Simulation summary

Measurements on BaSrTi2O6 (alloy, Pm-3m) find a smallest direct gap of 3.96 eV (film, optical transmittance). According to PBE, BaSrTi2O6 (space group I4mm) has a calculated smallest direct gap of 1.835 eV.
According to PBE, Sr2LaNbO6 (space group Pmm2) ((001) plane strained biaxially by -3%) has a calculated smallest direct gap of 2.954 eV.